Task: estimate the revTPSS result for cubic RbBH<sub>4</sub> in F-43m.
Answer: isotropic shear modulus 7.75 GPa, E (polycrystalline average) 19.0 GPa, ν (polycrystalline) 0.225, C<sub>11</sub> 27.6 GPa, C<sub>12</sub> 3.5 GPa and C<sub>13</sub> 3.5 GPa

Task: estimate the HSE06+D3 result for CsCl-type CsBr.
Answer: isotropic shear modulus 10.8 GPa, E (polycrystalline average) 26.7 GPa, ν (polycrystalline) 0.239, C<sub>11</sub> 32.7 GPa, C<sub>12</sub> 9.2 GPa and C<sub>13</sub> 9.2 GPa
In experiments on it, the shear modulus is 8.8 GPa (cubic, polycrystal, 293 K), the Young's modulus is 23 GPa (cubic, 293 K, polycrystal average from single-crystal data), the Poisson's ratio is 0.262 (CsCl type, single crystal, 298 K, Hill average of single-crystal constants, ultrasonic pulse), the C11 is 31 GPa (cesium chloride, single crystal) and the C12 is 8.07 GPa (CsCl type, single crystal, 298 K, adiabatic).

Task: estimate the vdW-DF3-opt2 result for Al<sub>2</sub>Y in Fd-3m.
Answer: isotropic shear modulus 62.9 GPa, E (polycrystalline average) 151 GPa, ν (polycrystalline) 0.197, C<sub>11</sub> 178 GPa, C<sub>12</sub> 35.3 GPa and C<sub>13</sub> 35.3 GPa
Measurements on Al2Y (Fd-3m) find a C11 of 171 GPa.

Task: estimate the MS2 result for KPb2Cl5 in P21/c (remark: it relaxed far from the starting structure).
Answer: isotropic shear modulus 12.0 GPa, E (polycrystalline average) 30.7 GPa, ν (polycrystalline) 0.286, C<sub>11</sub> 43.8 GPa, C<sub>12</sub> 17.3 GPa and C<sub>13</sub> 19.9 GPa
Experimentally, KPb2Cl5 (P21/c) has a shear modulus of 11.1 GPa (G55, approximate) and a Young's modulus of 24.9 GPa (single crystal, E2, along axis 2, approximate).

Q: What does BLYP give for wurtzite CdSe in P63mc?
A: The isotropic shear modulus is 14.8 GPa, the E (polycrystalline average) is 39.3 GPa, the ν (polycrystalline) is 0.329, the C<sub>11</sub> is 59.1 GPa, the C<sub>12</sub> is 30.8 GPa and the C<sub>13</sub> is 24.2 GPa.
When it is measured, the shear modulus is 15.3 GPa, the Young's modulus is 50 GPa, the Poisson's ratio is 0.37, the C11 is 74.1 GPa (hexagonal, single crystal, constant electric field), the C12 is 46.09 GPa (wurtzite, single crystal, 298 K, adiabatic) and the C13 is 39.3 GPa (at room temperature, on a single crystal).

Q: What does HSEsol give for Cr3Si-type Mo<sub>3</sub>Si?
A: The isotropic shear modulus is 157 GPa, the E (polycrystalline average) is 399 GPa, the ν (polycrystalline) is 0.274, the C<sub>11</sub> is 556 GPa, the C<sub>12</sub> is 164 GPa and the C<sub>13</sub> is 164 GPa.
As measured, it has a Young's modulus of 294.2 GPa (293 K) and a C11 of 505 GPa (single crystal, nanoindentation).

Q: What does HSEsol give for rock-salt TmTe in Fm-3m (4f electrons in the valence)?
A: The isotropic shear modulus is 28.6 GPa, the E (polycrystalline average) is 69.6 GPa, the ν (polycrystalline) is 0.216, the C<sub>11</sub> is 104 GPa, the C<sub>12</sub> is 9.5 GPa and the C<sub>13</sub> is 9.5 GPa.
Experimentally, it has a C11 of 102 GPa and a C12 of 6 GPa.

Task: estimate the B3LYP result for calcite-type MnCO3.
Answer: isotropic shear modulus 45.0 GPa, E (polycrystalline average) 118 GPa, ν (polycrystalline) 0.309, C<sub>11</sub> 203 GPa, C<sub>12</sub> 86.7 GPa and C<sub>13</sub> 66.1 GPa
As measured, MnCO3 (R-3c) has a C11 of 224 GPa (Brillouin scattering), a C12 of 93 GPa (Brillouin scattering) and a C13 of 76 GPa (Brillouin scattering).

Q: What does r2SCAN meta-GGA give for NdPO<sub>4</sub> in P2<sub>1</sub>/c?
A: The isotropic shear modulus is 62.5 GPa, the E (polycrystalline average) is 161 GPa, the ν (polycrystalline) is 0.287, the C<sub>11</sub> is 273 GPa, the C<sub>12</sub> is 73.3 GPa and the C<sub>13</sub> is 75.4 GPa.
As measured, it has a shear modulus of 61 GPa (monazite) and a Young's modulus of 164 GPa (polycrystal).

Task: estimate the r2SCAN meta-GGA result for NdB<sub>6</sub> in Pm-3m.
Answer: isotropic shear modulus 117 GPa, E (polycrystalline average) 290 GPa, ν (polycrystalline) 0.234, C<sub>11</sub> 486 GPa, C<sub>12</sub> 29.5 GPa and C<sub>13</sub> 29.5 GPa
Experiment gives NdB6 (Pm-3m) a C11 of 469 GPa (single crystal, 200 K, ultrasonic) and a C12 of 73 GPa (single crystal, 200 K, ultrasonic).

Task: estimate the HSE06+D3 result for smithsonite (ZnCO<sub>3</sub>) in R-3c.
Answer: isotropic shear modulus 59.5 GPa, E (polycrystalline average) 156 GPa, ν (polycrystalline) 0.311, C<sub>11</sub> 275 GPa, C<sub>12</sub> 122 GPa and C<sub>13</sub> 84.8 GPa

Q: What does BEEF-vdW give for γ′-Ni3Al in Pm-3m?
A: The isotropic shear modulus is 83.9 GPa, the E (polycrystalline average) is 217 GPa, the ν (polycrystalline) is 0.291, the C<sub>11</sub> is 234 GPa, the C<sub>12</sub> is 143 GPa and the C<sub>13</sub> is 143 GPa.
Experimentally, it has a shear modulus of 77.8 GPa (L1_2), a Young's modulus of 201 GPa (γ', polycrystalline average), a Poisson's ratio of 0.305 (cubic L12, ceramic, 300 K), a C11 of 224 GPa (single crystal) and a C12 of 148 GPa (quoted from Yoo).